According to r2SCANh, Ba4Ru3O10 [Cmce] has an elastic stiffness c33 of 166 GPa, an elastic stiffness c44 of 53.5 GPa and an elastic stiffness c66 of 47.1 GPa. At the HSE06+D3 level, K2Cd(CN)4 [Fd-3m] shows an elastic stiffness c33 of 22.2 GPa, an elastic stiffness c44 of 2.1 GPa and an elastic stiffness c66 of 2.1 GPa. According to rVV10, orthorhombic perovskite O3ScSm has an elastic stiffness c33 of 276 GPa, an elastic stiffness c44 of 83.3 GPa and an elastic stiffness c66 of 101 GPa. At the RPBE level, beta-BFe shows an elastic stiffness c33 of 472 GPa, an elastic stiffness c44 of 198 GPa and an elastic stiffness c66 of 184 GPa. At the optB88-vdW level, rock-salt SrO [Fm-3m] shows an elastic stiffness c33 of 183 GPa, an elastic stiffness c44 of 53.8 GPa and an elastic stiffness c66 of 53.8 GPa. Measurements on SrO (Fm-3m) find a C44 of 59.5 GPa (single crystal, 200 K). According to DFT-PBE, perovskite KZnF3 [Pm-3m] has an elastic stiffness c33 of 116 GPa, an elastic stiffness c44 of 32.0 GPa and an elastic stiffness c66 of 32.0 GPa. Experimentally, it has a C44 of 38.1 GPa. According to vdW-DF3-opt2, bixbyite In2O3 [Ia-3] has an elastic stiffness c33 of 230 GPa, an elastic stiffness c44 of 58.6 GPa and an elastic stiffness c66 of 58.6 GPa. At the revPBE level, dhcp La [P6_3/mmc] shows an elastic stiffness c33 of 48.3 GPa, an elastic stiffness c44 of 13.3 GPa and an elastic stiffness c66 of 14.4 GPa. At the revPBE level, antifluorite Be2B [Fm-3m] shows an elastic stiffness c33 of 256 GPa, an elastic stiffness c44 of 132 GPa and an elastic stiffness c66 of 132 GPa. According to PBE0, O4WZn [P2/c] has an elastic stiffness c33 of 298 GPa, an elastic stiffness c44 of 63.7 GPa and an elastic stiffness c66 of 17.5 GPa. According to DFT-r2SCAN, CSTi2 MAX phase has an elastic stiffness c33 of 378 GPa, an elastic stiffness c44 of 164 GPa and an elastic stiffness c66 of 125 GPa. At the PBE+D3 level, galena (PbS) [Fm-3m] shows an elastic stiffness c33 of 145 GPa, an elastic stiffness c44 of 19.3 GPa and an elastic stiffness c66 of 19.3 GPa. In experiments on it, the C44 is 25 GPa (galena, single crystal, 298 K). At the r2SCAN+rVV10 level, magnesite (MgCO3) [R-3c] shows an elastic stiffness c33 of 165 GPa, an elastic stiffness c44 of 62.2 GPa and an elastic stiffness c66 of 99.0 GPa. In the lab, MgCO3 (R-3c) shows a C33 of 156 GPa (magnesite), a C44 of 54.8 GPa (ultrasonic) and a C66 of 93 GPa (Brillouin scattering). At the r2SCAN+D3 level, Al2Ca3O12Si3 [Ia-3d] shows an elastic stiffness c33 of 334 GPa, an elastic stiffness c44 of 106 GPa and an elastic stiffness c66 of 106 GPa. As measured, it has a C44 of 105 GPa (295 K, Brillouin scattering). At the r2SCAN+D3 level, EuF2 [Fm-3m] shows an elastic stiffness c33 of 126 GPa, an elastic stiffness c44 of 31.8 GPa and an elastic stiffness c66 of 31.8 GPa. In the lab, it shows a C44 of 29.91 GPa (single crystal). At the MS2 level, antifluorite Be2C shows an elastic stiffness c33 of 601 GPa, an elastic stiffness c44 of 212 GPa and an elastic stiffness c66 of 212 GPa. According to HSE06+D3, YAB (Al3B4O12Y) [R32] has an elastic stiffness c33 of 283 GPa, an elastic stiffness c44 of 77.3 GPa and an elastic stiffness c66 of 104 GPa. Measurements on it find a C33 of 270.9 GPa (295 K, ultrasonic pulse-echo) and a C44 of 74.9 GPa (295 K, ultrasonic pulse-echo). According to r2SCANh, filled skutterudite Fe4LaSb12 (remark: perhaps far from converged in the k-mesh) has an elastic stiffness c33 of 156 GPa, an elastic stiffness c44 of 46.6 GPa and an elastic stiffness c66 of 46.6 GPa. According to DFT (LDA), B2HfO5 [P2_1/c] has an elastic stiffness c33 of 469 GPa, an elastic stiffness c44 of 159 GPa and an elastic stiffness c66 of 144 GPa. At the vdW-DF2 level, Cr2GeC MAX phase [P63/mmc] shows an elastic stiffness c33 of 250 GPa, an elastic stiffness c44 of 73.8 GPa and an elastic stiffness c66 of 55.2 GPa. At the rVV10 level, rhodochrosite (CMnO3) [R-3c] shows an elastic stiffness c33 of 121 GPa, an elastic stiffness c44 of 39.7 GPa and an elastic stiffness c66 of 57.8 GPa. When it is measured, the C33 is 133 GPa (Brillouin scattering), the C44 is 44.5 GPa (Brillouin scattering) and the C66 is 66 GPa (Brillouin scattering). According to B3LYP, dioptase (CuSiO3·H2O) has an elastic stiffness c33 of 172 GPa, an elastic stiffness c44 of 45.0 GPa and an elastic stiffness c66 of 42.1 GPa. At the BEEF-vdW level, CsCl-type BrCs [Pm-3m] shows an elastic stiffness c33 of 25.2 GPa, an elastic stiffness c44 of 4.2 GPa and an elastic stiffness c66 of 4.2 GPa. When BrCs (Pm-3m) is measured, the C44 is 7.5 GPa (CsCl type, single crystal, 298 K). At the HSE06+D3 level, rhombohedral Bi2Te3 [R-3m] shows an elastic stiffness c33 of 54.8 GPa, an elastic stiffness c44 of 37.5 GPa and an elastic stiffness c66 of 32.2 GPa. Measurements on it find a C33 of 47.68 GPa (single crystal, 300 K), a C44 of 27.38 GPa (single crystal, 300 K) and a C66 of 23.35 GPa (single crystal, 300 K, sound velocity).